{"formula": "Fe₃Pt", "sg": "P2/m, no. 10", "xc": "LDA", "volume [Å³ per atom]": 12.2, "expt.": "Fe3Pt (Pm-3m): volume 12.97 Å³/atom (diffraction)"}
{"formula": "Pd₃Ag₂", "sg": "P4/mmm, no. 123", "case": "ε_biax = +1% in the (001) plane", "xc": "PET-OMat-S (machine-learned potential)", "energy relative to the unstrained cell [meV/atom]": 0.983, "mean in-plane stress, positive in tension [GPa]": 0.905}
{"formula": "Ca₅Cd₂", "sg": "C2/c, no. 15", "xc": "optPBE-vdW", "remark": "doubtful: it includes the strain energy of another functional's geometry", "formation energy [eV per atom]": -0.21}
{"formula": "Ba4Sr6PdRh", "sg": "Pmmm", "xc": "MACE-MPA-0 (machine-learned potential)", "formation energy [eV per atom]": -0.17}